DFT results

- NbRh (P4/mmm): PBEsol E<sub>form</sub> -0.43 eV per atom
- Co3Ir (P4/mmm): PBE magnetization M 1.10 μB/atom
- TiPbO<sub>2</sub>S (Amm2): LDA theoretical direct gap E<sub>g</sub>,dir 1.097 eV
- hexagonal Na3Sb (P63/mmc), +2.4% biaxial strain in the (11-20) plane: PBEsol volume per atom 29.8 Å³/atom; vs experiment: unstrained Na3Sb (P63/mmc): volume = 29.48 Å³/atom (diffraction)
- Pd<sub>3</sub>Pt<sub>2</sub>Mn<sub>5</sub> (P2/m), +2.4% (010) biaxial strain: SevenNet-0 (machine-learned potential) volume per atom 15.5 Å³/atom
- SnBa<sub>2</sub>GeF<sub>8</sub> (P4mm): LDA (remark: doubtful: it includes the strain energy of another functional's geometry) E<sub>form</sub> -3.28 eV per atom
- α-Ti<sub>3</sub>Au (Pm-3m): PW91 near-Fermi-level density of states (DOS, window half-width ≈ 0.2 eV) 1.673 states/eV per atom, Voigt–Reuss–Hill shear modulus 25.42 GPa, Young's modulus (Voigt–Reuss–Hill average) 71.69 GPa, elastic stiffness constant C<sub>11</sub> 161.3 GPa, elastic stiffness constant C<sub>12</sub> 118.7 GPa, elastic stiffness constant C<sub>44</sub> 28.57 GPa
- Al<sub>3</sub>Ga<sub>3</sub>NAs<sub>5</sub> (Pmm2), +1.6% (001) biaxial strain: GFN1-xTB (tight binding) strain-induced change in total energy 2.917 meV atom⁻¹, average of the two in-plane principal stresses (tension taken as positive) 1.379 GPa
- FeCa<sub>2</sub>O<sub>3</sub>Cl, atomically thin sheet, biaxially strained in plane by +1%: PW91 near-Fermi-level density of states (DOS, window half-width ≈ 0.2 eV) 0.258 states/eV per atom, spin polarisation near the Fermi level -66.92 %, highest spin moment of any atom 3.613 μB
- NbTi<sub>4</sub>N<sub>5</sub> (C2/m), -1% (010) biaxial strain: r2SCAN cell length a 9.943 Å, lattice parameter b 3.040 Å, unit-cell edge length c 7.348 Å, crystallographic density D<sub>x</sub> 6.097 g cm⁻³, mean nearest-neighbor separation 2.095 Å, distance from titanium to the closest atom in its first coordination shell 2.069 Å
- Bi<sub>2</sub>Sc<sub>2</sub>As<sub>3</sub>I<sub>3</sub> (C2/m): WC (remark: doubtful: it includes the strain energy of another functional's geometry) E<sub>form</sub> -0.74 eV per atom
- ZnCuS<sub>2</sub> (P3m1), +2% (0001) biaxial strain: PBEsol strain along the (0001) plane normal -1.385 %
- MoSe<sub>2</sub>, atomically thin sheet: PBE ionization potential 5.32 eV
- AuBi3 (Pm-3m): PBEsol crystallographic density D<sub>x</sub> 12.74 g cm⁻³, mean nearest-neighbor separation 3.361 Å, cell length a 4.753 Å, closest interatomic contact involving gold 3.361 Å
- NbRuCa<sub>2</sub>O<sub>6</sub> (P4/mmm), pressurized to 1.5 GPa: PET-OMat-S (machine-learned potential) volume per atom 12.5 Å³/atom
- NbWCN (R3m): PET-OMAD-S (machine-learned potential) E<sub>form</sub> -0.48 eV per atom
- NbTa<sub>3</sub>O<sub>10</sub> (Pm): PBE (remark: doubtful: it includes the strain energy of another functional's geometry) E<sub>form</sub> -2.78 eV per atom
- AuInSe2 (P3m1): PBEsol (remark: without LO-TO splitting) highest phonon wavenumber at q = 0 (without LO–TO splitting) 198 cm⁻¹
- Hg<sub>2</sub>MgN<sub>2</sub> (P-3m1): PBE volume per atom 14.7 Å³/atom
- Pb<sub>2</sub>STe (P3m1): HSE06 theoretical direct gap E<sub>g</sub>,dir 1.661 eV
- NiCdO4 (Amm2): vdW-DF-C09 near-Fermi-level density of states (DOS, window half-width ≈ 0.2 eV) 0.499 states/eV per atom, spin polarisation near the Fermi level -10.95 %, highest spin moment of any atom 0.168 μB
- Al<sub>4</sub>In<sub>2</sub>N<sub>5</sub>P (P3m1), -1% (0001) biaxial strain: PBEsol theoretical band gap E<sub>g</sub> 0.00 eV
- Al<sub>2</sub>GaInN<sub>4</sub> (P-42m): PBE volume per atom 12.2 Å³/atom
- NbTaN<sub>2</sub> (P-6m2): LDA (remark: doubtful: it includes the strain energy of another functional's geometry) E − E(Amm2 order, 58% unlike pairs) -0.264 meV atom⁻¹